DFT results

SevenNet-0 (machine-learned potential) run on CSi5 in P-6m2, +0.5% biaxial strain in the (0001) plane finished: elastic strain energy = 0.358 meV/atom, average in-plane stress (tensile positive) = 0.697 GPa
LDA run on B1 InN finished: average volume per atom = 12.4 Å³ per atom; vs expt.: InN (P63mc): volume 15.39 Å³/atom (diffraction)
PET-OMat-S+D3(BJ) (machine-learned potential) run on CdCl2-type NiCl2 (remark: without LO-TO splitting) finished: highest Γ-point phonon frequency = 262 cm^-1
PET-MAD-S 1.6 (machine-learned potential) run on orthorhombic WZrSiGe in Pmm2 (remark: doubtful: it relaxed to a cell whose proportions differ from the given one's by over 8%) finished: average volume per atom = 17.0 Å³ per atom
HSE03 run on Bi2Te3 in Pnma finished: calculated energy band gap = 0.87 eV; vs expt.: Bi2Te3 (rhombohedral): band gap 0.15 eV (approximate)
LDA run on monoclinic HfZr2GeO8 in Cm finished: calculated direct gap Eg,dir = 3.586 eV
PBE run on monoclinic Ru2GeSi in P2_1, uniaxially strained by +1.6% along [010], zero transverse strain finished: elastic strain energy = 2.413 meV/atom, uniaxial stress σ (positive in tension) = 3.924 GPa
RPBE run on cubic Ti4C3N in Pm-3m finished: formation energy = -1.06 eV/atom
PET-MAD-S 1.6 (machine-learned potential) run on orthorhombic tridymite (SiO2) in C222_1 finished: average volume per atom = 14.8 Å³ per atom; vs expt.: volume 15.08 Å³/atom (diffraction)
r²SCAN run on orthorhombic Sc2InGaN4 in Pmmm finished: lowest optical-branch frequency at the BZ center (negative for an imaginary mode) = -69.46 cm^-1
PBEsol run on hexagonal diamond Si in P63/mmc finished: Debye temperature from elastic constants = 617.9 K; vs expt.: Si (phase not stated): Debye temperature 645 K (low temperature limit)
PBE run on alpha′-CoFe finished: electronic density of states near the Fermi level (within about 0.2 eV) = 0.682 states/eV per atom, mean carrier speed at the Fermi energy = 4.005 10⁵ m/s, spin polarization near the Fermi level = -53.96 %, largest single-site spin moment (m_max) = 2.802 μB; vs expt.: ordered moment 2.9 μB (for Fe, ordered alloy, neutron diffraction and magnetometer)